Simulation summary

Formula  Symmetry  Case  measured  Method  Result
Al2V2O7  No. 15  neutral missing vanadium atom (Va_{V}), vanadium-rich environment  -  r2SCAN+U  formation energy 4.76 eV
Cu4GaAl3(SO4)8  No. 12  -  -  r2SCANh  formation energy -1.66 eV/atom
TiW15Rh48  Fmm2  -  -  DFT-r2SCAN  formation energy -0.31 eV/atom
TaCuAl2  No. 123  -  -  DFT-r2SCAN  density 8.44 g/cm³; cohesive energy 5.05 eV/atom; states at Fermi level 0.244 per eV per atom
Ti2MnFe3  No. 194  temperature: 1200  -  PET-OMat, by classical dynamics  mean linear thermal expansion from 300 K to 1200 K in dynamics under a universal potential 10.6 10⁻⁶/K
tetragonal zircon BiVO4  No. 141  -  -  HSE06 with spin-orbit coupling where it matters, at 300 K  density-of-states mass of the electrons in HSE06 4.59 mₑ
Ti2PbC  No. 194  -  -  DFT-r2SCAN  formation energy -0.68 eV/atom
AgMg2InS4  No. 8  -  -  DFT-HSE06  calculated least direct gap 1.74 eV; calculated band gap with spin-orbit coupling 1.71 eV
ZnCrO4  No. 63  -  -  DFT-HSE06  calculated least direct gap 3.38 eV
AgPt2Se3  P-3m1  -  -  DFT-HSE06  calculated least direct gap 0.68 eV; calculated band gap with spin-orbit coupling 0.50 eV
Na2BrCl  No. 166  -  -  r2SCAN+rVV10  shear modulus 16 GPa; Young's modulus 40 GPa
Zn2InGaO5  R3m  -  Zn2InGaO5 (P63/mmc): band gap = 3.23 eV (powder, optical gap)  DFT-HSE06  calculated band gap 3.03 eV
HgZn3Se4  P-43m  -  -  HSE06 with spin-orbit coupling where it matters, averaged at 300 K, over all directions  mean hole mass in HSE06 0.70 mₑ
Cu2CdGeTeS3  No. 8  -  -  DFT-HSE06  calculated band gap 1.20 eV
SbB3O6  C2  -  -  DFT-r2SCAN  shear modulus 40 GPa; Young's modulus 98 GPa
Tb2Ir2Pb  No. 15  (010) surface plane  -  DFT-r2SCAN  surface energy 1.09 J/m2